Calculated properties

Q: What does hybrid DFT (HSE06) give for BaNb$_2$WSe$_6$ (space group No. 189)?
A: The V/N is 25.5 Å^3/atom.

Task: estimate the r2SCAN+rVV10 result for Sc7Ru6N2 (space group I4/mmm) (remark: the magnetic order is undecided).
Answer: maximum magnetic moment on an individual atom 0.42 μ_B, magnetization 0.00 T, absolute DOS spin polarization at E$_F$ 0.0 % and energy advantage of parallel spin alignment over the best alternative arrangement -1 meV per magnetic atom

Q: What does DFT (r2SCAN) give for AuScO$_2$ (space group No. 166) (temperature: 300)?
A: The lattice thermal conductivity along the most conductive direction at 300 K (BTE, r2SCAN) is 21.80 W/m-K, the r2SCAN-BTE orientationally averaged lattice thermal conductivity at 300 K in the isotopically pure limit is 17.59 W/m-K, the fractional four-phonon contribution to the inverse lifetime of heat-carrying phonons at 300 K from Boltzmann transport theory at the r2SCAN level is 14 % and the cutoff MFP giving half of the total lattice thermal conductivity at 300 K by the BTE with the r2SCAN meta-GGA is 41.9 nm.

Task: estimate the DFT (r2SCAN) result for InSnO2 (space group I4/mmm).
Answer: crystallographic density D$_x$ 6.07 g cm⁻³ and energy of cohesion 4.29 eV per atom

Q: What does r2SCAN+rVV10 give for Cs2TlAsI6 (space group R-3)?
A: The magnetic moment per atom is 0.00 Bohr magnetons per atom.

Task: estimate the DFT (r2SCAN) result for Sr$_4$NiAu (space group No. 14).
Answer: minimum ħω_p over polarizations 1.96 eV, solar absorptivity of a planar surface 39 %, LSPR quality factor −ε′/ε″ (λ = 633 nm) 0.70, reflectance at 633 nm 59 %, T$_{vis}$ (daylight, 10 nm thick film) 49 % and reflectance contrast between polarisations at 633 nm 8 points

Q: What does DFT (r2SCAN) give for Re$_2$Si (space group No. 194)?
A: The V/N is 14.1 Å^3/atom.

Q: What does DFT (r2SCAN) give for In$_3$VSe$_4$ (space group No. 217)?
A: The magnetic moment per atom is 0.00 Bohr magnetons per atom.

Task: estimate the DFT-PBEsol result for HfBF (space group No. 164).
Answer: V/N 12.7 Å^3/atom

Q: What does hybrid DFT (HSE06) give for β-LiAsSe$_2$?
A: The V/N is 22.7 Å^3/atom.
In the lab, it shows a volume of 21.74 Å³/atom (100 K, diffraction).

Task: estimate the DFT-PBEsol result for Mg$_2$PdAl (space group No. 194).
Answer: V/N 17.8 Å^3/atom

Task: estimate the DFT (r2SCAN) result for ScGaO$_3$ (space group No. 161).
Answer: static dielectric constant 17.0